Compound; Symmetry; Case; observed; Method; Calculated band gap [eV]
V2CSn MAX phase; P63/mmc; -; -; PBEsol+DMFT; 0.00
VTiCN; P2/m; -; -; PBEsol; 0.00
CsRbAuCl; F-43m; -; -; r2SCAN; 3.65
alpha-cristobalite GeO₂; P4₁2₁2; -; GeO2 (rutile, P42/mnm): band gap 4.68 eV (10 K, optical absorption); r²SCAN+D3(BJ)-ATM; 4.18
Ti₆AuTe₂; P-62m; -; -; HISS; 0.00
MgYCuAsP; Cm; -; -; r²SCAN+D3(BJ)-ATM; 0.34
NbNi₂; Cmcm; -; -; r²SCAN+SOC; 0.00
Cd₂HgZn₂Se₅; R3m; at the lattice parameters of Cd₂HgZn₂S₅; -; HSE06; 1.35
Cs2RbIrO6; Fm-3m; -; -; PBEsol0; 2.22
Li₂SnO₃; C2/c; -; -; HISS; 4.96
Mg₃Cd₃Se₅Te; P3m1; uniaxially strained by -2.4% along [0001]; -; HSE06; 1.48
HfIr3; Pm-3m; +2.25% shear strain between [001] and [110]; -; HISS; 0.00
C54 TiSi₂; Fddd; -1.6% equibiaxial strain in (100); unstrained TiSi2 (Fddd): band gap 0 eV (a metal, no gap); r2SCAN; 0.00
RbClF; I4/mmm; -; -; HSE06; 4.57
InBr2I; C2/m; -; -; rVV10; 1.26
YLuPBiO8; I-4m2; -; -; HSE06; 2.96
Cd₄Se₃S; Amm2; -; -; HSE06; 1.71
In₂MnZnF₆; Fm-3m; -; -; MN12-SX; 3.66
Co₃PdSi₄; R3; -; -; r2SCAN; 0.00
TaTi₃Si₄; Pm; -; -; HSE06; 0.00
Bi₂Sb₄O₈S; P-1; -; -; DD-r²SCANH; 2.74
Ta₂NbN₃; P-62c; -; -; r2SCAN; 0.00
BiNbO₄; Cmc2₁; -; BiNbO4 (phase not stated): band gap 2.6 eV; HISS; 4.33
LuCoC; P4₂/mmc; -; -; BEEF-vdW; 0.00